Simulation summary

Within r2SCAN meta-GGA, a neutral Se interstitial in CuSe2 (Pnnm) (24-atom cell, Se-rich) (remark: doubtful: it includes the strain energy of another functional's geometry) is found to have an energy of formation of 2.91 eV.
Ga4Sb3P (P-43m) was studied in DFT (PBEsol), where its bulk modulus B_0 equals 58 GPa.
Within PBE+D3(BJ), a neutral Sb-site vacancy (V_Sb) (site 2 of 2) in Sb4As3Br3 (No. 2) (40-atom cell) is found to have an average outward displacement of the defect's nearest neighbors of -0.034 Å and a largest displacement of a host atom of 0.962 Å.
The (10-10) surface plane of breithauptite (nickel antimonide) (6.8 Å film) was studied in DFT-LDA, where its density of electronic states g(E) within roughly 0.2 eV on either side of the Fermi level equals 0.850 states/eV per atom.
Within PET-OMat-S (machine-learned potential), neutral interstitial Se (Se_i) in zinc-blende beryllium selenide (No. 216) (54-atom cell, Se-rich) is found to have an energy of formation of 4.43 eV.
Within DFT (PBEsol), a neutral Ga-site vacancy (V_Ga) (site 1 of 2) in InGa2AlO6 (No. 146) (40-atom cell) is found to have an average outward displacement of the defect's nearest neighbors of 0.181 Å and a largest displacement of a host atom of 0.216 Å.
Within WC, W3Mo (010) (No. 65) (6.7 Å film) is found to have an electron work function of 5.05 eV.
In experiments on undoped Si3N4 (cubic spinel, Fd-3m), the band gap is 4.8 eV (powder, soft X-ray absorption and emission spectroscopy). An O dopant on a N site (O_N) (site 2 of 2) in beta-silicon nitride (1 in 16) was studied in DFT (PBE), where its theoretical largest energy gap near the Fermi level equals 3.516 eV and its theoretical E_LUMO − E_HOMO equals 0.000 eV.